Computed values

## ilmenite-type ZnSnO3 (space group R-3), +3.6% axial strain along [0001] at fixed cross-section
HSE06 results
min. optical phonon freq. at Γ (imag. as negative): 93.96 cm^-1

## Sb2Se2Te (space group R3m), uniaxial strain ∥ [1-100]: -2.4%
rVV10 results
volume: 29.8 Å^3/atom
experiment: unstrained Sb2Se2Te (R3m): volume = 28.79 Å³/atom (diffraction)

## corundum-type Ga2O3, (10-10) in-plane biaxial strain of -3.6%, no out-of-plane cell relaxation
HISS results
calculated band gap E_g: 6.67 eV
experiment: unstrained Ga2O3 (α, corundum, R-3c): band gap = 5.1 eV

## Nb-Co compound Nb2Co (space group I4/mcm), +3% (110) biaxial strain
AM05 results
density of states within about 0.2 eV of the Fermi energy: 0.912 states/eV per atom
E_strained − E_unstrained: 20.44 meV atom⁻¹
mean in-plane stress σ_∥ (positive = tensile): 6.964 GPa